Ti2IrRhNi2Al2 [P-4m2], neutral Al vacancy, 32-atom cell, from the pure elements; MACE-MPA-0 (machine-learned potential); formation enthalpy 2.78 eV
Al4Ag3Ni5Ti4 [P-43m]; r2SCAN+rVV10; DOS near EF (about ±0.4 eV) 0.576 states/eV per atom
KZrTe2, (11-20) film, about 8 Å thick (on the ordered crystal's own axes), with Rb for the outermost K; DFT (PBEsol); DOS near EF (about ±0.2 eV) 0.579 states/eV per atom
HNiOCl (11-20) surface [P6_3mc], 8.3 Å thick film; DFT (PBEsol); specific surface energy 0.46 J/m2
Fe2MnGe, (110) film, about 8 Å thick, with ruthenium in place of the outermost iron; DFT (PBEsol) (remark: doubtful: the cells may be in different spin or electronic states, so their differences needn't come from the stated change); magnetic moment 0.63 μ_B/atom
MoSi3C4 [Pmm2], Ga_Si defect (site 2 of 2), doped with 8.33% gallium; DFT-LDA; DOS near EF (about ±0.4 eV) 0.335 states/eV per atom
Sn4PSe3 (100) surface [I4/mmm], 5.8 Å thick film; HISS (remark: doubtful: it includes the strain energy of another functional's geometry); specific surface energy 0.12 J/m2
VSnInBr6 [P312], Hg_In defect, on 1 of 6 sublattice sites; DFT (PBEsol); cell spin magnetic moment 11 Bohr magnetons; maximum local spin moment 1.901 Bohr magnetons
Sn4Ge3Si3 [Cm]; optPBE-vdW; DOS near EF (about ±0.4 eV) 0.165 states/eV per atom
Na2HOBr [P21/m], (010) surface, 3.7 Å film; HLE16; calculated bandgap 5.00 eV
NiRhNb (010) surface [Amm2], 5.4 Å thick film; r2SCAN meta-GGA; mean NN distance 2.527 Å; slab thickness between the outermost nuclei 3.539 Å; shortest nearest-neighbor distance 2.465 Å
SnGe12Si3 [Pm], In_Ge defect (site 12 of 12), on 1 of 24 sublattice sites; HSE06 hybrid DFT (remark: doubtful); cell spin magnetic moment 0.001 Bohr magnetons; maximum local spin moment 0.000 Bohr magnetons
Pd2Al [Pnma], Au substituting for Al, 1 in 8; r2SCAN meta-GGA; DOS near EF (about ±0.4 eV) 0.351 states/eV per atom
Bi2CaF8 (100) surface [I4/mmm], 8.4 Å thick film; HSE06 hybrid DFT; calculated bandgap 5.92 eV
Ga5Co4Mn [P4/mmm]; r2SCAN meta-GGA (remark: doubtful); Voigt–Reuss–Hill shear modulus 56.05 GPa; VRH-averaged elastic modulus E 149.3 GPa; elastic modulus C11 183.4 GPa; elastic modulus C12 108.3 GPa; elastic modulus C13 145.2 GPa; elastic modulus C33 182.2 GPa
La4MgCaSe2S4 [Pm]; PET-OMat-S (machine-learned potential); compression modulus 65 GPa
Fr2TlTaO4 [Imm2], neutral Ta vacancy, 32-atom cell, from the pure elements; r2SCAN+D3(BJ)-ATM; formation enthalpy 16.40 eV
Mn2Ni12InGa [I4/mmm]; DFT (PBEsol); formation energy from the elements -0.14 eV per atom
NbTi2Mg [P4/mmm], vanadium-on-Ti substitution, on 1 of 16 sublattice sites; DFT (PBEsol); DOS near EF (about ±0.4 eV) 1.240 states/eV per atom
In2PSb (110) surface [I-42d], 8.8 Å thick film; HISS; ionization potential (IP) 5.47 eV
Ruddlesden–Popper Sn2Ba3O7, vanadium-on-Sn substitution, on 1 of 4 sublattice sites; r2SCAN meta-GGA; cell spin magnetic moment 1 Bohr magnetons; maximum local spin moment 0.833 Bohr magnetons
Cu5Sc [F-43m]; vdW-DF3-opt1; DOS near EF (about ±0.4 eV) 0.534 states/eV per atom
Ga5PtRh4 (101) surface [P4/mmm], 8.6 Å thick film; optB88-vdW (remark: doubtful: it includes the strain energy of another functional's geometry); specific surface energy 1.87 J/m2
Ga2CrSb2 [Ibam]; optB86b-vdW; DOS near EF (about ±0.2 eV) 0.198 states/eV per atom; spin polarization around the Fermi energy -3.90 %; maximum local spin moment 1.952 Bohr magnetons; vs experiment: Ga2CrSb2 (orthorhombic Iba2): ordered moment 1.5 μB (ceramic, for Cr, SQUID magnetometry)
FeCrSb4 (110) surface [P2/m], 5.5 Å thick film; PBEsol+SOC; magnetic moment 0.41 μ_B/atom
ZnHf3O (110) surface [Cmcm], 9.6 Å thick film; DFT (PBEsol); DOS near EF (about ±0.2 eV) 0.896 states/eV per atom
GaNi5As [P4/mmm]; HLE17; calculated bandgap 0.00 eV
germanium ditelluride (GeTe2) [I-42d]; DFT (PBEsol); formation energy from the elements 0.04 eV per atom
VTi3GeSi7 [P2], Va_Si^0 defect (site 6 of 7), 36-atom cell, chemical potentials of the pure elements; HSE06 hybrid DFT (remark: doubtful: it includes the strain energy of another functional's geometry); formation enthalpy 2.33 eV
Mn2GeBr6 [C2/m], sheet, 2 layers; HISS; electron effective mass m* 0.45 m_e
H2P2ZrO6 [P-3], sheet, 2 layers thick; TASK; ionization potential (IP) 7.24 eV
CrHf4N3 [P6_3/mmc]; r2SCAN meta-GGA (remark: doubtful: it includes the strain energy of another functional's geometry); formation energy from the elements -1.42 eV per atom